First-principles data

Q: What does GGA-PBEsol give for B1 RbI?
A: The Hill shear modulus is 5.29 GPa, the E_Hill is 13.68 GPa, the single-crystal elastic constant C11 is 27.32 GPa, the single-crystal elastic constant C12 is 2.92 GPa, the single-crystal elastic constant C44 is 2.78 GPa and the Poisson's ratio from the Hill-averaged bulk and shear moduli is 0.294.
In experiments on it, the shear modulus is 5.03 GPa (NaCl structure, polycrystal, 298 K, Voigt-Reuss-Hill average of single-crystal constants, from single-crystal elastic constants), the Young's modulus is 13 GPa (polycrystal, 298 K), the C11 is 25.83 GPa (NaCl structure, single crystal, 298 K, adiabatic, ultrasonic), the C12 is 3.75 GPa (rock salt, single crystal), the C44 is 2.79 GPa (cubic, single crystal, 260 K) and the Poisson's ratio is 0.304 (rock salt, 295 K, Hill average of measured single-crystal constants, ultrasonic pulse).

Q: What does r²SCAN give for CoGe in Pm-3m?
A: The density of states within about 0.2 eV of the Fermi energy is 0.250 states/eV per atom, the average Fermi velocity is 8.028 10⁵ m/s, the spin polarization around the Fermi energy is 32.44 %, the Hill shear modulus is 37.88 GPa, the E_Hill is 105.9 GPa and the single-crystal elastic constant C11 is 265.3 GPa.

Q: What does MACE-MPA-0+D3(BJ) (machine-learned potential) give for B2PSb in R3m, no. 160 (under biaxial strain of +1% in the (0001) plane) (remark: without LO-TO splitting)?
A: The ω_max(Γ) is 566 1/cm.

Task: estimate the GGA-PBE result for ordered Mg0.5Zn0.5O in P-6m2, no. 187 (-3% biaxial strain in (0001), no Poisson relaxation).
Answer: effective mass of electrons 0.26 m_e

Task: estimate the DFT-LDA result for Cu3Au-type LiAu3.
Answer: volume 15.3 Å³/atom
In experiments on it, the volume is 15.68 Å³/atom (diffraction).

Task: estimate the MACE-MPA-0 (machine-learned potential) result for SrAl4 in I4/mmm, no. 139 (in the unit cell of SrGa4).
Answer: min. optical phonon freq. at Γ (imag. as negative) 53.46 1/cm

Q: What does GW (G0W0@PBE) give for ordered AlP0.5As0.5 in P3m1, no. 156 (under biaxial strain of +2.4% in the (11-20) plane)?
A: The computed direct gap E_g,dir is 2.454 eV.

Q: What does DFT-LDA give for Mg4NiAg3Sb4 in P-43m?
A: The density of states within about 0.4 eV of the Fermi energy is 0.229 states/eV per atom.

Task: estimate the PW91 result for delta′-LiAl3 in Pm-3m.
Answer: compression modulus 62 GPa

Task: estimate the DFT-LDA result for In2AlP2Sb in I-4m2, no. 119.
Answer: effective mass of electrons 0.06 m_e

Q: What does GGA-PBEsol give for hexagonal PdTe (remark: without LO-TO splitting)?
A: The ω_max(Γ) is 185 1/cm.

Q: What does r²SCAN give for O3-type NaCoO2 (+1% biaxial strain in (0001), no Poisson relaxation)?
A: The average nearest-neighbor distance is 2.039 Å, the min. O–1NN distance is 1.946 Å and the longest O–X distance (X = first-shell neighbor) is 1.946 Å.

Q: What does r²SCAN give for LaNi2Si2 in I4/mmm, no. 139?
A: The (ρλ)_c is 10.74 10⁻¹⁶ Ω m².

Q: What does GGA-PBEsol give for MgGeN2 in R3m (-1.5% biaxial strain in the (0001) plane)?
A: The compression modulus is 153 GPa.

Task: estimate the mBJ result for NaN3 in R-3m, no. 166 (under an applied pressure of 5 GPa).
Answer: effective mass of electrons 1.62 m_e

Q: What does r²SCAN give for HgZnAs in F-43m?
A: The density of states within about 0.2 eV of the Fermi energy is 0.544 states/eV per atom and the average Fermi velocity is 7.388 10⁵ m/s.